Calculated properties

According to LAK, Pb2SSe [Cmmm] has a calculated widest gap near the Fermi level of 1.005 eV and a calculated gap between filled and empty levels of 1.005 eV. Measurements on PbS0.5Se0.5 (alloy, Fm-3m) find a band gap of 0.33 eV (300 K). According to HISS+SOC, a film with its surfaces parallel to the (11-20) planes of CdBaOS (thickness: approx. 8 Å, indexing: ordered cell) has an ionization potential of 5.61 eV. At the SCAN+rVV10 level, the Sn2ZrHfS8 (1 0 0) surface [I-4m2] (thickness t = 12.5 Å) (remark: doubtful: it includes the strain energy of another functional's geometry) shows a surface energy of 0.43 J/m2. According to LDA, Al4P3As [P3m1] (remark: doubtful: it includes the strain energy of another functional's geometry) has a formation energy of -0.56 eV/atom. At the PBEsol level, the (100) surface of CdHg2S3 [Imm2] (6.2 Å film) shows a calculated band gap of 1.12 eV. At the HSE06 level, Ce substituting for Ta (3-fold site) in TaN [P-62m] (1 in 18) shows a substitution energy of 0.97 eV. According to r2SCAN+D3(BJ), neutral Li_i in SiCl2 [Pnma] (24-atom host supercell) has a largest shift of a host atom of 0.298 Å. According to HSE06, the ZnBeS2 (0 1 0) surface [Pmc2_1] (thickness t = 12.5 Å) has a surface energy of 0.53 J/m2. According to HSE06, the AlFe2 (0 0 1) surface [I4_1/amd] (thickness t = 5.6 Å) (remark: doubtful) has a work function of 4.39 eV. According to rVV10, neutral Pt_Ta in PtTaS2Se2 [P3m1] (relative to the pure elements, supercell of 24 atoms) has a formation energy of 1.97 eV. According to PBEsol, Mg6Pt8ZnCd [Cmmm] has a volume of 15.3 Å³/atom. According to PBEsol, MoMg3O6 [R-3] has a calculated widest gap near the Fermi level of 2.478 eV and a calculated gap between filled and empty levels of 2.478 eV. According to r2SCAN+rVV10, neutral v_Mo (site 3 of 3) in Mo3ZrS6Te2 [P3m1] (relative to the pure elements, supercell of 36 atoms) has a formation energy of 4.08 eV. At the PBEsol level, the (10-11) surface of CaMg2P2O8 [P-3] (11.5 Å film) shows a calculated band gap of 4.45 eV. According to WC, B2AsP [P-4m2] has an energy of mixing from BP and BAs in the F-43m structure of 14.03 meV/atom. According to r2SCAN, La2Mg6Ge3 [P-62m] has a volume of 23.5 Å³/atom. At the r2SCAN+SOC level, Re_P in CuPN2 [I-42d] (1 out of 10) (remark: doubtful: it includes the strain energy of another functional's geometry) shows a substitution energy of 2.54 eV. According to r2SCAN, Pb2STe [Pmc21] has a calculated widest gap near the Fermi level of 0.475 eV and a calculated gap between filled and empty levels of 0.475 eV. At the r2SCAN level, Ir2Sc4Si [R-3m] shows a lattice constant a of 4.533 Å, a lattice constant c of 22.18 Å, a density of 7.478 g/cm³, a mean distance to the nearest neighbour of 2.738 Å and a shortest distance between two atoms of 2.708 Å. According to PET-OMat-S (machine-learned potential), neutral Sn_Au in SnAuCu [F-43m] (relative to the pure elements, supercell of 24 atoms) has a formation energy of 0.09 eV. According to rVV10, YSI [Pmmn] has a formation energy of -2.08 eV/atom. According to HSE06, Bi_Sn in SnLi2I4 [P-1] (1 out of 5) (remark: doubtful: the cells may differ in a second way, such as a distortion that only some of them made, so their differences needn't come from the stated change) has a calculated widest gap near the Fermi level of 1.586 eV and a calculated gap between filled and empty levels of 1.586 eV. According to r2SCAN+D3(BJ), P substituting for Se (site 1 of 4) in VSnS2Se2 [Pm] (12.5% P) has a density of states within about 0.4 eV of the Fermi level of 0.353 states/eV per atom, a spin polarisation near the Fermi level of 56.45 %, a net spin moment of the cell of 3.175 μB and a largest spin moment on one atom of 1.262 μB. At the LDA level, neutral v_Ge (site 1 of 8) in Ge2Si [Cm] (supercell size: 72 atoms, chemical potential limit: Ge-rich) (remark: doubtful: it includes the strain energy of another functional's geometry) shows a formation energy of 3.00 eV.